formula; symmetry; case; method; remark; volume [Å³ per atom]; experiment
tetragonal cadmium bismuth oxide Cd4Bi2O; I4/mmm, #139; -; GGA-PBEsol; -; 23.1; -
La2AuZnAg2; Cm; -; HSE03; -; 24.4; -
rhombohedral MgSbO3; R-3, #148; -; DFT-LDA; -; 12.3; -
Sc2PbTiO6; R3; +1.2% biaxial strain in the (0001) plane; GGA-PBEsol; -; 12.4; -
tetragonal gold gallium telluride AuGaTe2; I-42d, #122; -; vdW-DF3-opt2; -; 30.5; -
W3MoRu2; Cmmm; -; GGA-PBEsol; -; 15.0; -
rhombohedral Cd3HgSb4As4; R3m, #160; -; HISS; -; 25.4; -
orthorhombic Nb2CN; Cmc2_1, #36; -; OFR2; -; 11.1; -
CsKLuInCl6; R3; -; optB88-vdW; -; 32.9; -
trigonal beryllium mercury telluride BeHg3Te4; P3m1, #156; -; GGA-PBEsol; -; 31.3; -
ScN; P-6m2; -; OFR2; -; 11.6; ScN (Fm-3m): volume 11.39 Å³/atom (diffraction)
chalcopyrite CdGeAs2; I-42d; -3% uniaxial strain along [110]; GGA-PBEsol; -; 24.7; -
hexagonal intermetallic Sr2Ag8ZnHg; P-6m2, #187; -; rMS-RPBEl; -; 22.0; -
L21 NbRu2Al; -; -; r2SCAN+rVV10; -; 14.5; volume 14.43 Å³/atom (diffraction)
tetragonal sodium copper carbide NaCuC2; P4/mmm, #123; +1% uniaxial strain parallel to [100]; rev-vdW-DF2; -; 17.2; -
TaTi2W3; P4/mmm; -; HSE; -; 16.2; -
orthorhombic GaAl3P3Sb; Pmm2, #25; -; r2SCAN+D4; -; 22.2; -
orthorhombic SnCl3Br; Pmn2_1, #31; P = 3 GPa; rVV10; -; 26.7; -
chalcopyrite ZnSnN2; I-42d; at 5 GPa; DFT-LDA; -; 12.8; -
monoclinic copper nickel oxide CuNiO2; C2/m, #12; +0.5% biaxial strain parallel to (001); r²SCAN; doubtful; 9.6; -
hexagonal tantalum niobium vanadium nitride Ta3NbV2N6; P-6, #174; -; r²SCAN; -; 10.7; -
rhombohedral HgGeF6; R-3, #148; -; r²SCAN; -; 13.4; -
orthorhombic YTiNO2; I2_12_12_1, #24; -; MACE-MPA-0 (machine-learned potential); -; 11.9; -
trigonal NbW3S2Se6; P3m1, #156; -; r2SCAN+D3(BJ)+SOC; -; 20.2; -
L12 PtCu3; -; +3% uniaxial strain parallel to [110]; BLYP; -; 13.7; -
Rb2MnSnS4; I-42m; -; GGA-PBEsol; -; 25.8; -
1T-HfSe2; -; P = 6 GPa; SCAN+rVV10; -; 22.2; -
hexagonal tin germanide SnGe5; P6_3mc, #186; -; r²SCAN; -; 24.8; -
orthorhombic intermetallic Ag4Al; Immm, #71; P = 10 GPa; r²SCAN; -; 15.6; -
tetragonal intermetallic Pt2IrCu3; P4/mmm, #123; -; HSE; -; 13.4; -
tetragonal vanadium antimonide VSb2; I4/mcm, #140; -; DFT-LDA; -; 19.3; volume 20.18 Å³/atom (293 K, diffraction)
tetragonal lanthanum lutetium indium nitride La5LuIn2N2; I4/mmm, #139; -; HSE; -; 26.0; -